Computed values

[PBEsol] trigonal ordered Sn0.25Si0.25Ge0.5 (P31m, no. 157): ΔHf = 0.09 eV per atom
[PBEsol] trigonal SrCeO3 (P3m1, no. 156): ΔHf = -3.20 eV per atom; vs measured: SrCeO3 (Pnma): formation enthalpy -1687 kJ/mol (298.15 K, solution calorimetry in HCl + KI)
[PBE] monoclinic Hf2TaTiSi8 (Pm, no. 6) (remark: doubtful: it includes the strain energy of another functional's geometry): ΔHf = -0.47 eV per atom
[PBE] NbTiO4 (I-4m2): ΔHf = -2.78 eV per atom
[MACE-MPA-0 (machine-learned potential)] RuNiSi2 (P21): ΔHf = -0.57 eV per atom
[SevenNet-0 (machine-learned potential)] orthorhombic Li2AgAuO2 (Fmmm, no. 69): ΔHf = -1.03 eV per atom
[PBE] monoclinic HfWO4 (P21, no. 4) (remark: doubtful: it includes the strain energy of another functional's geometry): ΔHf = -2.48 eV per atom
[PBEsol] InAl2P2As (Imm2): ΔHf = -0.41 eV per atom
[PBEsol] tetragonal TiNbN2 (I41/amd, no. 141): ΔHf = -1.59 eV per atom
[MACE-MPA-0 (machine-learned potential)] orthorhombic ordered TlCl0.5I0.5 (Amm2, no. 38), 2D sheet, 1 layer (remark: doubtful: it includes the strain energy of another functional's geometry): ΔHf = -0.90 eV per atom
[LAK] MnP-type PdGe (Pnma) (remark: doubtful: it includes the strain energy of another functional's geometry): ΔHf = -0.26 eV per atom
[MACE-MPA-0 (machine-learned potential)] orthorhombic Lu2Al2GeSi (Imm2, no. 44): ΔHf = -0.49 eV per atom
[revPBE] monoclinic LaAlNb2O8 (Cm, no. 8) (remark: doubtful: it includes the strain energy of another functional's geometry): ΔHf = -2.67 eV per atom
[MACE-MPA-0 (machine-learned potential)] Mg2Fe2Cl2I5Br, 2D sheet: ΔHf = -0.93 eV per atom
[PBE] trigonal ordered Ge0.25Si0.75O2 (P3, no. 143): ΔHf = -2.49 eV per atom
[revTPSS] tetragonal ZrO2 (P42/nmc, no. 137) (remark: doubtful: it includes the strain energy of another functional's geometry): ΔHf = -3.45 eV per atom; vs measured: ZrO2 (phase not stated): formation enthalpy -258.2 kcal/mol (298 K)